| formula | space group | system | method | remark | result | experiment |
|---|---|---|---|---|---|---|
| Al3AgCu2Y3 | P-6 | - | DFT-r2SCAN | - | formation energy per atom -0.49 eV per atom | - |
| Fe8NiGa3 | P1 | close pair | DFT-r2SCAN | - | closest separation of the Ni atom pair 2.737 Å | - |
| Cs4TeHI | I4mm | - | PET-OMat-S (machine-learned potential) | - | GH 4.80 GPa; Young's modulus E in the Hill approximation 12.26 GPa; c11 15.89 GPa; c12 3.56 GPa; c13 6.86 GPa; c33 17.32 GPa | - |
| RhCo2Ni3Al6 | Amm2 | neutral Al-on-Ni antisite (site 2 of 3), 24-atom cell | DFT-r2SCAN | - | average outward breathing displacement of the defect's nearest neighbours 0.095 Å; maximum displacement of a host atom from its unrelaxed position 0.114 Å | - |
| MoLaO4 (010) surface | C2/c | film thickness 11.4 Å | DFT-HSE06 | - | EA 2.91 eV | - |
| AgAlO2 | Pna21 | - | DFT-HSE06 | - | cell length a 5.451 Å; lattice constant b 6.976 Å; c lattice constant 5.406 Å | a = 5.431, b = 6.98, c = 5.375 Å (diffraction, on the paper's own axes) |
| SnGe4O9 | C2 | - | PBE0 | - | calculated maximum gap around the Fermi energy 5.361 eV; calculated highest occupied to lowest unoccupied eigenvalue gap 5.361 eV | - |
| AgSr2 (101) surface | I4/mcm | film thickness 13.2 Å | DFT-HSE06 | doubtful: it includes the strain energy of another functional's geometry | surface formation energy 0.41 J/m^2 | - |